Computed values

When MgCd4S5 (space group I-4) is calculated with hybrid DFT (HSE06), the HSE06 lattice thermal conductivity in the a direction at 300 K from the phonon BTE is 9.86 W/(m K), the κ_ph,b (300 K, HSE06 BTE) is 9.86 W/(m K), the HSE06 lattice thermal conductivity κ_lat in the c direction at 300 K from the phonon Boltzmann equation is 8.48 W/(m K), the phonon mean free path at which the normalized cumulative κ_L reaches 0.5 (BTE with HSE06, T = 300 K) is 269.5 nm, the mean phonon thermal conductivity κ_ph at 300 K for isotopically pure material (Boltzmann transport, HSE06) is 9.62 W/(m K) and the HSE06 four-phonon scattering fraction for heat-carrying modes at 300 K is 17.1 %.
We ran hybrid DFT (HSE06) on MgB2O4 (space group C2/c) and found that its HSE06 lattice thermal conductivity in the a direction at 300 K from the phonon BTE is 14.20 W/(m K), its κ_ph,b (300 K, HSE06 BTE) is 18.07 W/(m K), its HSE06 lattice thermal conductivity κ_lat in the c direction at 300 K from the phonon Boltzmann equation is 28.31 W/(m K), its phonon mean free path at which the normalized cumulative κ_L reaches 0.5 (BTE with HSE06, T = 300 K) is 29.6 nm, its mean phonon thermal conductivity κ_ph at 300 K for isotopically pure material (Boltzmann transport, HSE06) is 19.80 W/(m K) and its proportion of heat-carrying phonon scattering due to 4-phonon interactions at 300 K (Peierls-Boltzmann equation, HSE06 hybrid functional) is 7.4 %.
When tetragonal BaCu2S2 (space group I4_1/amd) is calculated with hybrid DFT (HSE06), the HSE06 lattice thermal conductivity in the a direction at 300 K from the phonon BTE is 2.12 W/(m K), the κ_ph,b (300 K, HSE06 BTE) is 2.12 W/(m K), the HSE06 lattice thermal conductivity κ_lat in the c direction at 300 K from the phonon Boltzmann equation is 1.44 W/(m K), the phonon mean free path at which the normalized cumulative κ_L reaches 0.5 (BTE with HSE06, T = 300 K) is 11.6 nm, the mean phonon thermal conductivity κ_ph at 300 K for isotopically pure material (Boltzmann transport, HSE06) is 1.90 W/(m K) and the proportion of heat-carrying phonon scattering due to 4-phonon interactions at 300 K (Peierls-Boltzmann equation, HSE06 hybrid functional) is 14.8 %. In the lab, BaCu2S2 (I4/mmm) shows a thermal conductivity of 0.6 W/(m K) (polycrystal, 295 K, total thermal conductivity) and a thermal conductivity of 0.86 W/(m K) (polycrystal, 295 K, laser flash).
When rhombohedral Nd3TmO6 (space group R-3) is calculated with hybrid DFT (HSE06), the HSE06 lattice thermal conductivity in the a direction at 300 K from the phonon BTE is 10.09 W/(m K), the κ_ph,b (300 K, HSE06 BTE) is 10.09 W/(m K), the HSE06 lattice thermal conductivity κ_lat in the c direction at 300 K from the phonon Boltzmann equation is 9.12 W/(m K), the phonon mean free path at which the normalized cumulative κ_L reaches 0.5 (BTE with HSE06, T = 300 K) is 117.8 nm, the mean phonon thermal conductivity κ_ph at 300 K for isotopically pure material (Boltzmann transport, HSE06) is 9.83 W/(m K) and the proportion of heat-carrying phonon scattering due to 4-phonon interactions at 300 K (Peierls-Boltzmann equation, HSE06 hybrid functional) is 2.7 %.
We ran hybrid DFT (HSE06) on Ba2Hf7O16 (space group R-3) and found that its HSE06 lattice thermal conductivity in the a direction at 300 K from the phonon BTE is 3.97 W/(m K), its κ_ph,b (300 K, HSE06 BTE) is 3.97 W/(m K), its HSE06 lattice thermal conductivity κ_lat in the c direction at 300 K from the phonon Boltzmann equation is 5.97 W/(m K), its phonon mean free path at which the normalized cumulative κ_L reaches 0.5 (BTE with HSE06, T = 300 K) is 30.4 nm, its mean phonon thermal conductivity κ_ph at 300 K for isotopically pure material (Boltzmann transport, HSE06) is 4.64 W/(m K) and its proportion of heat-carrying phonon scattering due to 4-phonon interactions at 300 K (Peierls-Boltzmann equation, HSE06 hybrid functional) is 7.2 %.
We ran hybrid DFT (HSE06) on cubic KTaO3 (space group Pm-3m) and found that its HSE06 lattice thermal conductivity in the a direction at 300 K from the phonon BTE is 6.39 W/(m K), its κ_ph,b (300 K, HSE06 BTE) is 6.39 W/(m K), its HSE06 lattice thermal conductivity κ_lat in the c direction at 300 K from the phonon Boltzmann equation is 6.39 W/(m K), its phonon mean free path at which the normalized cumulative κ_L reaches 0.5 (BTE with HSE06, T = 300 K) is 3.3 nm, its mean phonon thermal conductivity κ_ph at 300 K for isotopically pure material (Boltzmann transport, HSE06) is 6.42 W/(m K) and its proportion of heat-carrying phonon scattering due to 4-phonon interactions at 300 K (Peierls-Boltzmann equation, HSE06 hybrid functional) is 32.5 %. As measured, it has a thermal conductivity of 13.4 W/(m K) (300 K, 3-omega) and a thermal conductivity of 13.1 W/(m K) (300 K).
We ran hybrid DFT (HSE06) on triclinic MnSb4O12 (space group P1) (remark: without scattering by spins) and found that its HSE06 lattice thermal conductivity in the a direction at 300 K from the phonon BTE is 15.55 W/(m K), its κ_ph,b (300 K, HSE06 BTE) is 18.68 W/(m K), its HSE06 lattice thermal conductivity κ_lat in the c direction at 300 K from the phonon Boltzmann equation is 11.91 W/(m K), its mean phonon thermal conductivity κ_ph at 300 K for isotopically pure material (Boltzmann transport, HSE06) is 15.38 W/(m K) and its BTE-calculated κ_latt in the direction of easiest heat flow at 300 K (DFT-HSE06) is 20.53 W/(m K).
We ran hybrid DFT (HSE06) on cubic La4Si3 (space group I-43d) (remark: without scattering by electrons; metallic, and in good metals electrons carry most of the heat; the lattice part leaves out scattering by electrons, so may be too high) and found that its HSE06 lattice thermal conductivity in the a direction at 300 K from the phonon BTE is 3.09 W/(m K), its κ_ph,b (300 K, HSE06 BTE) is 3.09 W/(m K), its HSE06 lattice thermal conductivity κ_lat in the c direction at 300 K from the phonon Boltzmann equation is 3.09 W/(m K), its mean phonon thermal conductivity κ_ph at 300 K for isotopically pure material (Boltzmann transport, HSE06) is 3.09 W/(m K) and its BTE-calculated κ_latt in the direction of easiest heat flow at 300 K (DFT-HSE06) is 3.09 W/(m K).
When triclinic Ca2V2O7 (space group P-1) is calculated with hybrid DFT (HSE06), the HSE06 lattice thermal conductivity in the a direction at 300 K from the phonon BTE is 3.03 W/(m K), the κ_ph,b (300 K, HSE06 BTE) is 2.49 W/(m K), the HSE06 lattice thermal conductivity κ_lat in the c direction at 300 K from the phonon Boltzmann equation is 2.24 W/(m K), the phonon mean free path at which the normalized cumulative κ_L reaches 0.5 (BTE with HSE06, T = 300 K) is 12.9 nm, the mean phonon thermal conductivity κ_ph at 300 K for isotopically pure material (Boltzmann transport, HSE06) is 2.65 W/(m K) and the proportion of heat-carrying phonon scattering due to 4-phonon interactions at 300 K (Peierls-Boltzmann equation, HSE06 hybrid functional) is 9.2 %.
When rhombohedral GaAlO2 (space group R-3m) is calculated with hybrid DFT (HSE06), the HSE06 lattice thermal conductivity in the a direction at 300 K from the phonon BTE is 44.17 W/(m K), the κ_ph,b (300 K, HSE06 BTE) is 44.17 W/(m K), the HSE06 lattice thermal conductivity κ_lat in the c direction at 300 K from the phonon Boltzmann equation is 23.37 W/(m K), the phonon mean free path at which the normalized cumulative κ_L reaches 0.5 (BTE with HSE06, T = 300 K) is 40.4 nm, the mean phonon thermal conductivity κ_ph at 300 K for isotopically pure material (Boltzmann transport, HSE06) is 37.73 W/(m K) and the proportion of heat-carrying phonon scattering due to 4-phonon interactions at 300 K (Peierls-Boltzmann equation, HSE06 hybrid functional) is 15.5 %.
When monoclinic Mg2Te3O8 (space group C2/c) is calculated with hybrid DFT (HSE06), the HSE06 lattice thermal conductivity in the a direction at 300 K from the phonon BTE is 2.96 W/(m K), the κ_ph,b (300 K, HSE06 BTE) is 2.32 W/(m K), the HSE06 lattice thermal conductivity κ_lat in the c direction at 300 K from the phonon Boltzmann equation is 3.09 W/(m K), the phonon mean free path at which the normalized cumulative κ_L reaches 0.5 (BTE with HSE06, T = 300 K) is 24.1 nm, the mean phonon thermal conductivity κ_ph at 300 K for isotopically pure material (Boltzmann transport, HSE06) is 2.76 W/(m K) and the proportion of heat-carrying phonon scattering due to 4-phonon interactions at 300 K (Peierls-Boltzmann equation, HSE06 hybrid functional) is 7.2 %.
We ran hybrid DFT (HSE06) on orthorhombic Mg3WN4 (space group Pmn2_1) and found that its HSE06 lattice thermal conductivity in the a direction at 300 K from the phonon BTE is 37.02 W/(m K), its κ_ph,b (300 K, HSE06 BTE) is 30.37 W/(m K), its HSE06 lattice thermal conductivity κ_lat in the c direction at 300 K from the phonon Boltzmann equation is 39.21 W/(m K), its phonon mean free path at which the normalized cumulative κ_L reaches 0.5 (BTE with HSE06, T = 300 K) is 197.8 nm, its mean phonon thermal conductivity κ_ph at 300 K for isotopically pure material (Boltzmann transport, HSE06) is 36.90 W/(m K) and its proportion of heat-carrying phonon scattering due to 4-phonon interactions at 300 K (Peierls-Boltzmann equation, HSE06 hybrid functional) is 2.2 %.
When triclinic BiZn2VO6 (space group P-1) is calculated with hybrid DFT (HSE06), the HSE06 lattice thermal conductivity in the a direction at 300 K from the phonon BTE is 1.71 W/(m K), the κ_ph,b (300 K, HSE06 BTE) is 1.88 W/(m K), the HSE06 lattice thermal conductivity κ_lat in the c direction at 300 K from the phonon Boltzmann equation is 1.18 W/(m K), the phonon mean free path at which the normalized cumulative κ_L reaches 0.5 (BTE with HSE06, T = 300 K) is 17.3 nm, the mean phonon thermal conductivity κ_ph at 300 K for isotopically pure material (Boltzmann transport, HSE06) is 1.61 W/(m K) and the proportion of heat-carrying phonon scattering due to 4-phonon interactions at 300 K (Peierls-Boltzmann equation, HSE06 hybrid functional) is 26.8 %.
We ran hybrid DFT (HSE06) on trigonal YCrTeO6 (space group P-31c) (remark: without scattering by spins) and found that its HSE06 lattice thermal conductivity in the a direction at 300 K from the phonon BTE is 14.57 W/(m K), its κ_ph,b (300 K, HSE06 BTE) is 14.57 W/(m K), its HSE06 lattice thermal conductivity κ_lat in the c direction at 300 K from the phonon Boltzmann equation is 9.49 W/(m K), its mean phonon thermal conductivity κ_ph at 300 K for isotopically pure material (Boltzmann transport, HSE06) is 13.02 W/(m K) and its BTE-calculated κ_latt in the direction of easiest heat flow at 300 K (DFT-HSE06) is 14.57 W/(m K).
When orthorhombic Mg2InPN4 (space group Pmn2_1) is calculated with hybrid DFT (HSE06), the HSE06 lattice thermal conductivity in the a direction at 300 K from the phonon BTE is 34.78 W/(m K), the κ_ph,b (300 K, HSE06 BTE) is 25.75 W/(m K), the HSE06 lattice thermal conductivity κ_lat in the c direction at 300 K from the phonon Boltzmann equation is 34.30 W/(m K), the phonon mean free path at which the normalized cumulative κ_L reaches 0.5 (BTE with HSE06, T = 300 K) is 366.7 nm, the mean phonon thermal conductivity κ_ph at 300 K for isotopically pure material (Boltzmann transport, HSE06) is 32.21 W/(m K) and the proportion of heat-carrying phonon scattering due to 4-phonon interactions at 300 K (Peierls-Boltzmann equation, HSE06 hybrid functional) is 2.2 %.
We ran hybrid DFT (HSE06) on orthorhombic Cs2Zn3S4 (space group Ibam) and found that its HSE06 lattice thermal conductivity in the a direction at 300 K from the phonon BTE is 1.67 W/(m K), its κ_ph,b (300 K, HSE06 BTE) is 1.44 W/(m K), its HSE06 lattice thermal conductivity κ_lat in the c direction at 300 K from the phonon Boltzmann equation is 0.76 W/(m K), its phonon mean free path at which the normalized cumulative κ_L reaches 0.5 (BTE with HSE06, T = 300 K) is 9.6 nm, its mean phonon thermal conductivity κ_ph at 300 K for isotopically pure material (Boltzmann transport, HSE06) is 1.30 W/(m K) and its proportion of heat-carrying phonon scattering due to 4-phonon interactions at 300 K (Peierls-Boltzmann equation, HSE06 hybrid functional) is 15.3 %.